Simulation summary

Within r2SCAN meta-GGA, antiperovskite Fe3SnC [Pm-3m, no. 221] is found to have a magnetization M of 0.00 μB per atom.

Pb(OH)2 (lead hydroxide) [Fdd2, no. 43] was studied in r2SCAN meta-GGA, where its calculated band gap equals 4.06 eV.

Within r2SCAN+rVV10, Fe3 Ni4 V1 [I4/mmm, no. 139] is found to have a magnetization M of 1.05 μB per atom.

CrF2 (chromium(II) fluoride) [C2/c, no. 15] was studied in r2SCAN+U, where its volume equals 13.9 Å³ per atom. When CrF2 (P21/c) is measured, the volume is 12.96 Å³/atom (diffraction).